DFT results

Pb3Zr2Se7 (space group I4/mmm) / PET-OMat-S (machine-learned potential) / volume: 29.0 Å³ per atom
rock-salt RbBr (space group Fm-3m), at 2 GPa / DFT (LDA) / volume: 34.1 Å³ per atom; vs experiment: RbBr (Fm-3m) at ambient pressure: volume 40.65 Å³/atom (diffraction)
half-Heusler NiLuSb (space group F-43m, no. 216) / DFT (LDA) / volume: 18.9 Å³ per atom; vs experiment: volume 20.04 Å³/atom (diffraction)
rock-salt hafnium mononitride / r2SCAN+rVV10 / volume: 11.4 Å³ per atom; vs experiment: volume 11.53 Å³/atom (diffraction)
ZnCu6 (space group R-3m, no. 166), (0001) plane strained biaxially by +3% / DFT-PBEsol / volume: 12.1 Å³ per atom
In4TeSe2S (space group P3m1) / MACE-MPA-0+D3(BJ) (machine-learned potential) / volume: 30.5 Å³ per atom
tetragonal palladium(II) sulfide, at 12 GPa / DFT-r2SCAN / volume: 16.1 Å³ per atom; vs experiment: PdS (P42/m) at ambient pressure: volume 17.08 Å³/atom (diffraction)
ordered In0.5Al0.5N (space group Pmc2_1, no. 26), (001) plane strained biaxially by +1.6% / DFT-PBE / volume: 13.4 Å³ per atom